Calculated properties

Calculations on Cl6 Cs1 K1 Sn1 (space group F-43m, no. 216) with r2SCAN yield a calculated band gap of 3.05 eV.

With optB86b-vdW, we obtain for S1 Se1 W1 (space group R3m, no. 160) a calculated band gap of 0.82 eV. In experiments on S1 Se1 W1 (R3m), the optical gap is 1.77 eV (film, 1 layer, 295 K, micro-photoluminescence peak).

With rev-vdW-DF2, we obtain for the neutral F interstitial in Ge1 Sb2 Se2 Te2 (space group R3m, no. 160) (periodic cell with 28 atoms) a largest shift of a host atom of 0.488 Å.

Calculations on a neutral S monovacancy (next to 2 Mo and 1 W) in a sheet of ordered W0.5Mo0.5S2 (periodic cell with 36 atoms) with r2SCAN yield an electron affinity of 4.77 eV.

Calculations on the (100) surface of manganese selenite (MnSeO3) (space group Pnma, no. 62) (9.0 Å thin film) with LDA (remark: not the ground state) yield a largest spin moment on one atom of 4.808 μB.

Calculations on rock salt cesium hydride (space group Fm-3m, no. 225) with PBEsol yield a lattice constant a of 6.259 Å. Experiment gives CsH (Fm-3m) a = 6.39 Å (powder, 300 K).

Calculations on a (110) film of HgMgS2 (about 11 Å thick ({100} on the underlying cubic axes), with Be for the outermost Hg) with PBE yield an electron affinity of 5.05 eV.

With LDA, we obtain for the (0001) surface of Nb2 Ru9 Ta1 (space group P-3m1, no. 164) (20.0 Å thin film) a density of states within about 0.2 eV of the Fermi level of 1.086 states/eV per atom.

With PET-MAD-S 1.6 (machine-learned potential), we obtain for Ge4 N8 Si1 Sn1 (space group R3m, no. 160) a shear modulus (Hill average) of 168.8 GPa, a Young's modulus (Hill average) of 408.9 GPa, an elastic constant C11 of 488.7 GPa, an elastic constant C12 of 128.1 GPa, an elastic constant C13 of 92.31 GPa and an elastic constant C33 of 523.5 GPa.

With PBE, we obtain for the (10-10) surface of Al3 Pt2 (space group P-3m1, no. 164) (7.3 Å thin film) a mean distance to the nearest neighbour of 2.484 Å, a distance between the film's outermost nuclei of 5.873 Å and a shortest distance between two atoms of 2.445 Å.

Calculations on PbGeBi2Te5 (space group P1) with LDA (remark: doubtful: the gap is so narrow that the bands may be inverted) yield an electron effective mass of 0.18 m_e.

Calculations on the (11-20) surface of NiCuAl3 (space group P3m1) (4.1 Å film) with PBE yield a work function of 4.63 eV.

With PBEsol, we obtain for a Nb dopant on a Ge site in Ge1 Hf1 O6 Zn2 (space group R3, no. 146) (site fraction 1/4) a substitution energy of -1.69 eV.

With vdW-DF-cx, we obtain for a two-dimensional (2D) nanosheet of hexagonal gallium telluride (4L) a calculated smallest direct gap of 0.879 eV. When GaTe (P63/mmc) is measured, the smallest direct gap is 1.45 eV (film, optical transmission).

With PBEsol, we obtain for a Sb dopant on a Mg site (site 1 of 2) in Ge1 Mg2 O6 Ti1 (space group R3, no. 146) (site fraction 1/8) (remark: doubtful) a net spin moment of the cell of 0.344 μB and a largest spin moment on one atom of 0.053 μB.

With r2SCAN, we obtain for a F dopant on an O site in Mg1 O6 Re1 Sr2 (space group Fm-3m, no. 225) (site fraction 1/24) (remark: doubtful: it includes the strain energy of another functional's geometry) a substitution energy of -0.68 eV.

Calculations on Al1 Rh3 (space group P63/mmc, no. 194) with r2SCAN yield a formation energy of -0.50 eV/atom.

Calculations on the (001) surface of CoNi (space group Fd-3m) (3.5 Å film) with PBEsol yield a mean distance to the nearest neighbour of 2.345 Å, a distance between the film's outermost nuclei of 1.633 Å and a shortest distance between two atoms of 2.328 Å.

Calculations on a neutral Ge-on-Si antisite defect (4-fold site) in ordered Ge1.5Si1.5N4 (space group R-3m, no. 166) (periodic cell with 28 atoms) with PBE0@PBE yield a calculated widest gap near the Fermi level of 3.704 eV and a calculated gap between filled and empty levels of 3.704 eV.

With r2SCAN, we obtain for the (100) surface of ordered W0.5Mo0.5Si2 (space group Cmmm, no. 65) (11.2 Å thin film) a work function of 4.19 eV.

With PW91, we obtain for the (001) surface of tantalum diarsenide (TaAs2) (space group C2/m, no. 12) (13.5 Å thin film) a work function of 4.94 eV.

Calculations on a two-dimensional (2D) nanosheet of Nb1 O2 S2 Ta1 (space group Cm, no. 8) (1-layer-thick film) with PBE+D3(BJ) yield a work function of 6.07 eV.

Calculations on the (10-10) surface of Nb2GaC (space group P63/mmc) (5.4 Å film) with LDA yield a surface energy of 2.90 J/m2.

With PW91, we obtain for Ge substituting for Si in Si2N2O (space group Cmc21) (1 in 12) (remark: doubtful: it includes the strain energy of another functional's geometry) a substitution energy of 3.08 eV.